DFT results

When orthorhombic Ti$_2$In in Cmcm, No. 63 (-2.25% biaxial strain in the (001) plane, other dimensions held) is calculated with r²SCAN, the lowest optical phonon at the zone centre (negative if imaginary) is 24.58 cm⁻¹. When Ag3O in P-31m is calculated with HSE12, the volume is 15.5 Å³/atom. As measured, it has a volume of 15.16 Å³/atom (diffraction). When monoclinic Y$_2$VFeO$_2$Se$_4$ in C2/m, No. 12 is calculated with PBEsol, the net magnetic moment is 0.23 μB/atom. When trigonal TaNbSi$_3$C$_5$ in P3m1, No. 156 (at 4.5 GPa) is calculated with r²SCAN, the volume is 11.7 Å³/atom. We ran rVV10 on trigonal AsSeCl in P3m1, No. 156 and found that its formation energy is -0.48 eV/atom. When orthorhombic Ca$_2$IrRhN$_2$ in Pmmm, No. 47 is calculated with HSE06, the volume is 16.4 Å³/atom. When orthorhombic Y$_2$PdAuAl$_4$ in Amm2, No. 38 is calculated with LAK, the density of states within about 0.2 eV of the Fermi level is 0.234 states/eV per atom. When orthorhombic SrSnO$_3$ in Cmcm, No. 63 is calculated with r²SCAN, the formation energy is -2.42 eV/atom. We ran r²SCAN on orthorhombic SrPd$_2$Pt$_2$Ag in Imm2, No. 44 and found that its formation energy is -0.45 eV/atom. We ran PBEsol on TiAlO3 in R-3 and found that its lowest optical phonon at the zone centre (negative if imaginary) is 56.00 cm⁻¹. When orthorhombic HfVPt$_2$ in Imma, No. 74 is calculated with LDA (remark: doubtful: it includes the strain energy of another functional's geometry), the energy of mixing from HfPt and VPt in the P4/nmm structure is 50.82 meV/atom. When orthorhombic Zn$_4$SeS$_2$Te in Pmm2, No. 25 is calculated with BEEF-vdW (remark: doubtful: it relaxed to a cell whose proportions differ from the given one's by over 8%), the formation energy is -0.52 eV/atom. We ran SCC-DFTB (tight binding) on cubic diamond (C) (+1.2% uniaxial strain along [111]) and found that its volume is 5.7 Å³/atom. In the lab, unstrained C (Fd-3m) shows a volume of 5.67 Å³/atom (283 K, diffraction). We ran PBEsol on tetragonal TiIrRhGa in I$\bar{4}$m2, No. 119 and found that its density of states within about 0.2 eV of the Fermi level is 0.267 states/eV per atom, its mean Fermi velocity is 6.727 10⁵ m/s, its shear modulus (Hill average) is 105.9 GPa, its Young's modulus (Hill average) is 276.6 GPa, its elastic constant C11 is 341.2 GPa and its elastic constant C12 is 186.4 GPa. When monoclinic HgCd$_2$STe$_2$ in C2, No. 5 is calculated with r2SCAN0, the calculated band gap is 1.73 eV. We ran HSE06 on monoclinic Hg$_2$C$_2$P$_3$N in P2$_1$, No. 4 (remark: doubtful: it includes the strain energy of another functional's geometry) and found that its energy of mixing from HgCN2 and HgCP2 in the P21/c structure is -116.4 meV/atom. When orthorhombic Sn$_2$SeS in Pmc2$_1$, No. 26 is calculated with rev-vdW-DF2, the highest zone-centre vibration of the computed cell is 246.4 cm⁻¹. We ran PBEsol on HP-Bi$_2$O$_3$ in P31c, No. 159 (+0.8% biaxial strain in the (10-10) plane) and found that its static dielectric constant is 45.9. In the lab, unstrained Bi2O3 (P21/c) shows a static permittivity of 40. When tetragonal Ba$_4$BiTe$_2$I in I4/mmm, No. 139 is calculated with WC, the calculated smallest direct gap is 0.584 eV. We ran PBEsol+DMFT on trigonal TiSi$_3$C$_4$ in P3m1, No. 156 (+0.8% uniaxial strain along [1-100]) and found that its largest lasting moment of a d shell in the paramagnet is 0.013 μB and its largest instantaneous moment of a d shell is 1.468 μB. When rhombohedral MgSc$_2$SnO$_6$ in R3, No. 146 (at 4 GPa) is calculated with r²SCAN, the lowest optical phonon at the zone centre (negative if imaginary) is 198.8 cm⁻¹, the mean electronic relative permittivity is 3.976, the long-wavelength refractive index (mean over directions) is 1.994 and the birefringence (extraordinary less ordinary index) is -0.057. When tetragonal CsNaPdH$_2$ in I4mm, No. 107 (+1.5% biaxial strain in the (001) plane, other dimensions held) is calculated with r²SCAN, the energy relative to the unstrained cell is 1.251 meV/atom and the mean in-plane stress, positive in tension is 0.577 GPa. When KNaH4N2 in Pm is calculated with SCAN+rVV10 (remark: doubtful: the cell isn't fully relaxed), the formation energy is -0.43 eV/atom. We ran vdW-DF2 on orthorhombic Sc$_4$AsSe$_3$ in Cmmm, No. 65 (+3% biaxial strain in the (001) plane, other dimensions held) and found that its density of states within about 0.2 eV of the Fermi level is 0.689 states/eV per atom, its energy relative to the unstrained cell is 18.00 meV/atom and its mean in-plane stress, positive in tension is 4.206 GPa.